Calculated properties

SevenNet-0 (machine-learned potential) run on wolframite-type manganese tungstate, (001) face, 10.0 Å thick layer finished: E_surf = 0.9 J m-2
PET-OMAD-S (machine-learned potential) run on lanthanum diantimonide (Cmce), (110) face, 6.7 Å thick layer finished: E_surf = 0.6 J m-2
WC run on SnIn (C2/m), (010) face, 6.8 Å thick layer finished: work function Φ = 3.9 eV
GGA-PBEsol run on BiScSb₂Se₆, two-dimensional structure (remark: doubtful) finished: EA = 5.0 eV
GGA-PBEsol run on SnSb2S2Te2, neutral S-on-Te antisite (next to 3 Sb) in a sheet, under -0.5% of biaxial strain in its plane, 28-atom cell (remark: doubtful) finished: EA = 4.3 eV
PBEsol+U run on CrSr₂O₄Cl (Pbcm), tellurium-on-chlorine substitution, 1-in-4 replacement finished: net μ_spin per cell = 3 μB, max. atomic spin moment ms = 0.992 μB
rev-vdW-DF2 run on Ge₃SSeTe (P3m1) finished: theoretical bandgap = 0.5 eV
r2SCAN meta-GGA run on MnSr₂O₄ (I4/mmm), (001) face, 18.8 Å thick layer (remark: not the ground state) finished: IP = 3.8 eV
GGA-PBEsol run on In₂ScYN₄ (Pm), carbon-on-nitrogen substitution (site 5 of 8), C doping level: 6.25% finished: net μ_spin per cell = 0.957 μB, max. atomic spin moment ms = 0.200 μB
GLLB-SC run on WSeTe (Pnnm), two-dimensional structure, 1L finished: electron effective mass = 0.34 m_e
RPBE run on Si₄GeC₃ (P4̄3m), neutral germanium monovacancy, 32-atom host supercell, chemical potentials taken from the elemental phases (remark: doubtful: it includes the strain energy of another functional's geometry) finished: ΔEf = 0.3 eV
GGA-PBE run on La₂SbF₂Cl (P4mm), neutral fluorine monovacancy, 24 atoms/cell finished: mean outward displacement of first-shell atoms from the defect site = 0.001 Å, largest displacement of a host atom = 0.245 Å
GGA-PBE run on NiYSi₃ (Cmmm), (100) face, 5.8 Å thick layer finished: DOS within ~0.2 eV of EF = 0.477 states/eV per atom
MEAM (force field) run on Cu₃Ni₂ (C2/m) finished: GH = 66.57 GPa, Hill-averaged Young's modulus = 175.4 GPa, Voigt-Reuss-Hill Poisson ratio ν_VRH = 0.318, isotropic aggregate VP = 5.279 km/s, transverse acoustic velocity vT in polycrystalline form = 2.728 km/s, Debye temperature from elastic wave velocities = 403.6 K
GGA-PBEsol run on ordered TiSi₀.₅Ge₀.₅ (P6̄m2), (010) face, 7.0 Å thick layer finished: E_surf = 1.7 J m-2
GGA-PBEsol run on CdZn3O4 (P3m1), neutral Cd vacancy, 32-atom cell finished: mean outward displacement of first-shell atoms from the defect site = 0.033 Å, largest displacement of a host atom = 0.185 Å
DFT-LDA run on InGaZnO4 (R3m), Al substituting for Zn, 1 in 4 finished: theoretical widest band gap in the vicinity of the Fermi level = 1.167 eV, theoretical electronic gap between occupied and empty levels = 0.000 eV [experiment: undoped InGaZnO4 (R-3m): band gap = 3.27 eV (powder, optical gap)]
MACE-MPA-0 (machine-learned potential) run on CsZnBAs2O8 (P-1) finished: atomic volume = 17 Å3/atom
DFT-LDA run on Al₃PtIr (P3m1) (remark: doubtful: it includes the strain energy of another functional's geometry) finished: ΔEf = -0.9 eV/atom
DFT-LDA run on GaInBAs₃ (P3m1), (112̄0) face, 3.9 Å thick layer finished: EA = 3.9 eV
HSE06 hybrid DFT run on α-cristobalite silica (P4₁2₁2), (100) face, 7.6 Å thick layer finished: EA = 1.9 eV [experiment: SiO2 (phase not stated): electron affinity = 0.9 eV]
PW91 run on Ga₂In₂PAs₃ (Cm), (010) face, 8.2 Å thick layer finished: EA = 3.8 eV
revPBE run on LaLuO3 (P3m1), (11-20) surface, 3.8 Å film finished: IP = 4.1 eV
r2SCAN+D3(BJ) run on ordered W₀.₅Mo₀.₅O₂ (Cm), two-dimensional structure, 1L finished: cleavage energy Ecl = 0.4 J m-2